Q: What does WC give for AuSn [R-3m]?
A: The formation energy is -0.2 eV/atom.
As measured, AuSn (P63/mmc) has a formation enthalpy of -30.5 kJ/mol (at 273 K, by metal solution calorimetry).

Q: What does RPA@r²SCAN give for CuAuAgSn₂ [P3m1] (remark: doubtful: it includes the strain energy of another functional's geometry)?
A: The formation energy is 0.1 eV/atom.

Q: What does BEEF-vdW give for HfPtS₃Te [P3m1]?
A: The formation energy is -0.9 eV/atom.

Q: What does LDA give for In₂Sn [Fm-3m]?
A: The formation energy is 0.1 eV/atom.